Calculated properties

compound; symmetry; case; method; remark; result; experimental value
MnP-type PdSi; Pnma; (001) surface, 9.1 Å film; DFT-PBE; -; density of states N(E) averaged over approximately EF ± 0.2 eV 0.444 states/eV per atom; -
(001)-oriented diamond-cubic germanium surface; -; d_slab = 7.1 Å, hydrogen termination; DFT-PBE; -; E_vac − E_VBM 4.9 eV; -
MoSeTe; P-6m2; neutral F interstitial, 24-atom cell; rev-vdW-DF2; -; maximum displacement of a host atom from its unrelaxed position 0.435 Å; -
Hf-Zr-Al compound HfZrAl6; #63; -; DFT-PBEsol; doubtful: it relaxed to a cell whose proportions differ from the given one's by over 8%; V/N 17 Å³/atom; -
MnP-type VAs; Pnma; -; DFT-PBEsol; -; density of states N(E) averaged over approximately EF ± 0.2 eV 0.612 states/eV per atom; -
beta-gallium monoselenide; #194; sheet, number of layers: 2; PBE+D3(BJ); -; cleavage energy Ecl 0.3 J/m2; -
indium(II) sulfide; #194; sheet, number of layers: 2; HSE06@PBE; -; calculated band-gap energy 2.1 eV; bulk InS (Pnnm): band gap 1.9 eV (single crystal, 300 K, optical measurements)
(11-20)-oriented Ga2NAs surface; #160; thickness t = 7.3 Å; PBE+D3; -; electron affinity (EA) 4.4 eV; -
Sn2Si4C5Ge; #8; antimony replacing silicon (site 1 of 4), on 1 of 12 sublattice sites; PBEsol+D3(BJ); -; density of states N(E) averaged over approximately EF ± 0.4 eV 0.115 states/eV per atom; -
(100)-oriented hafnium titanate surface; #12; thickness t = 10.3 Å; r2SCAN+rVV10; -; E_vac − E_VBM 6.2 eV; -
In2PSb; #156; -; DFT-PBE; -; compression modulus 44 GPa; -
InGaAl2Se6 (indium gallium aluminum selenide); #146; -; MACE-MPA-0 (machine-learned potential); -; ΔHf -0.6 eV per atom; -